Simulation summary

| Crystal | Space group | System | Functional | Result | lab value |
|---|---|---|---|---|---|
| CoNi₂Si₆ | P3̄m1 | ε_biax = -1.5% in the (0001) plane | DFT-PBE | cell parameter a 3.763 angstrom; c-axis lattice parameter 9.426 angstrom; density ρ 4.954 g/cm3; mean nearest-neighbor separation 2.301 angstrom; shortest center-to-vertex distance in the Co coordination polyhedron 2.289 angstrom; largest Co–ligand distance in the first coordination shell 2.300 angstrom | - |
| Sc2InAlN4 | R-3m | +1.2% biaxial strain in the (0001) plane | DFT-PBEsol | cell parameter a 3.182 angstrom; c-axis lattice parameter 30.19 angstrom; density ρ 5.414 g/cm3; mean nearest-neighbor separation 2.204 angstrom; shortest center-to-vertex distance in the N coordination polyhedron 2.152 angstrom; largest N–ligand distance in the first coordination shell 2.298 angstrom | - |
| ordered KCd₀.₅Hg₀.₅Cl₃ | P4/mmm | at p = 3 GPa | DFT-PBEsol | cell parameter a 5.070 angstrom; c-axis lattice parameter 10.17 angstrom; density ρ 3.837 g/cm3; mean nearest-neighbor separation 2.731 angstrom; shortest center-to-vertex distance in the Hg coordination polyhedron 2.535 angstrom; largest Hg–ligand distance in the first coordination shell 2.577 angstrom | - |
| Sr2CaMoO6 | Fm-3m | at 4 GPa | DFT-PBEsol | cell parameter a 8.143 angstrom; density ρ 5.010 g/cm3; mean nearest-neighbor separation 2.121 angstrom; shortest center-to-vertex distance in the O coordination polyhedron 1.895 angstrom; largest O–ligand distance in the first coordination shell 1.895 angstrom; volume change -2.908 % | - |
| wurtzite GaAs | P63mc | - | DFT-PBEsol | cell parameter a 4.011 angstrom; c-axis lattice parameter 6.607 angstrom; density ρ 5.219 g/cm3; mean nearest-neighbor separation 2.461 angstrom; smallest separation between any gallium atom and another atom 2.461 angstrom | a = 3.989, c = 6.564 Å (powder); GaAs (phase not stated): density = 5317 kg/m³ (4 K) |
| Ga₂NP | P3m1 | - | DFT-PBE | cell parameter a 3.555 angstrom; c-axis lattice parameter 5.899 angstrom; density ρ 4.744 g/cm3; mean nearest-neighbor separation 2.090 angstrom | - |
| Sn2GeSe6 | C2/m | +1.2% biaxial strain in the (001) plane | PBE+D3(BJ) | cell parameter a 13.83 angstrom; b lattice parameter 3.812 angstrom; c-axis lattice parameter 8.805 angstrom; density ρ 5.790 g/cm3; mean nearest-neighbor separation 2.649 angstrom; shortest center-to-vertex distance in the Ge coordination polyhedron 2.580 angstrom | - |
| Al₂Se₃ | P3̄m1 | - | PBE+D3(BJ) | cell parameter a 3.652 angstrom; c-axis lattice parameter 9.241 angstrom; density ρ 4.524 g/cm3; mean nearest-neighbor separation 2.505 angstrom | Al2Se3 (α): density = 3.91 g/cm³ |